DFT results

| Formula | Space group | Case | measured | Functional | Remark | Calculated band gap [eV] |
|---|---|---|---|---|---|---|
| H2Ta | Fm-3m, no. 225 | (111) surface plane, thickness t = 10.4 Å | - | DFT (LDA) | - | 0.0 |
| AgLuSn | P6_3mc, no. 186 | (10-10) surface plane, thickness t = 8.0 Å | - | SOGGA | - | 0.0 |
| N2NbV | Imm2, no. 44 | (100) surface plane, thickness t = 5.7 Å | - | DFT-r2SCAN | doubtful: so small a gap may close between the k-points | 0.0 |
| SeTe4Zn5 | I-4m2, no. 119 | (100) surface plane, thickness t = 6.4 Å | - | DFT-r2SCAN | - | 1.9 |
| Sc2Te3 | C2/m, no. 12 | - | - | HSEsol | - | 0.6 |
| Cd3Hg3S2Se4 | P1, no. 1 | - | - | DFT-HSE06 | - | 0.8 |
| Zr3VS8 | R-3m | sheet, 2 layers | - | HSE06+D3(BJ) | doubtful | 1.0 |
| AgIr2Mg3 | P4/mmm, no. 123 | (110) surface plane, thickness t = 6.7 Å | - | optB88-vdW | - | 0.0 |
| CdO3Sn | R3c, no. 161 | (11-20) surface plane, thickness t = 5.5 Å | bulk CdO3Sn (Pnma): optical gap = 3.0 eV (at an unstated temperature) | HISS+SOC | - | 3.2 |
| FPRaZn | P4/nmm, no. 129 | (101) surface plane, thickness t = 7.6 Å | - | DFT-HSE06 | - | 1.8 |
| BrSbSr2 | I4_1/amd, no. 141 | (101) surface plane, thickness t = 5.8 Å | - | HSE12 | - | 2.0 |
| AsNV3 | Cmcm, no. 63 | (110) surface plane, thickness t = 5.9 Å | bulk AsNV3 (filled Re3B type, Cmcm): band gap = 0 eV (a metal, no gap) | DFT-HSE06 | - | 0.0 |
| CsFeGaF6 | P312 | (11-20) surface, 5.4 Å film | - | DFT-HSE06 | - | 3.7 |
| IrLa2Pd | Fm-3m, no. 225 | (110) surface plane, thickness t = 7.6 Å | - | DFT-PBEsol | - | 0.0 |
| FeTi4 | I4/m, no. 87 | (100) surface plane, thickness t = 7.1 Å | - | DFT-r2SCAN | - | 0.0 |
| Pd3Ti5 | P4/mmm, no. 123 | (110) surface plane, thickness t = 6.1 Å | - | DFT-PBEsol | - | 0.0 |
| Bi2Sb4SeTe8 | Cm | sheet, 2 layers | - | PBEsol+D3 | - | 0.5 |
| TiPt | P4/mmm | (110) surface, 5.9 Å film | - | r²SCAN+SOC | - | 0.0 |
| Cr2Pt4Rh3 | C2/m, no. 12 | (100) surface plane, thickness t = 8.1 Å | - | TM | not the ground state; doubtful | 0.0 |
| Co2Cr | Cmcm, no. 63 | (010) surface plane, thickness t = 19.1 Å | - | DFT-PBEsol | - | 0.0 |
| Al2InGaTe2Se2 | Pm | - | - | mTASK | - | 2.1 |
| ZrAu4 | I4/mmm | - | - | DFT-PBEsol | - | 0.0 |
| CsH5K4 | C2/m, no. 12 | - | - | WC | - | 2.8 |
| Sb2SeTe2 | C2/m, no. 12 | - | Sb2SeTe2 (alloy, R-3m): band gap = 0.24 eV (300 K, infrared transmission) | HSE06+D3 | - | 0.3 |
| BeGeTe4Tl2 | I-42m, no. 121 | - | - | HSEsol | - | 0.8 |
| CaGaSiZn2 | I-4m2, no. 119 | (100) surface plane, thickness t = 6.0 Å | - | HSEsol | - | 0.0 |
| KRhTe2 | P-3m1 | (10-10) surface, 10.6 Å film | - | HSE03+SOC | - | 0.2 |
| Sr4SeTe3 | Cmmm | - | - | DFT-HSE06 | - | 2.5 |
| Ca3Sn5 | Cmcm, no. 63 | - | - | DFT-HSE06 | - | 0.0 |
| GeNi2SiTi2 | Pmc2_1, no. 26 | (010) surface plane, thickness t = 21.1 Å | - | DFT-r2SCAN | - | 0.0 |
| Al2AsGa2P3 | P3m1, no. 156 | (11-20) surface plane, thickness t = 3.9 Å | - | HISS+SOC | - | 3.0 |
| CdHg2Te5Zn2 | I-4m2, no. 119 | - | - | DFT-PBEsol | doubtful: the gap is so narrow that the bands may be crossed or inverted | 0.1 |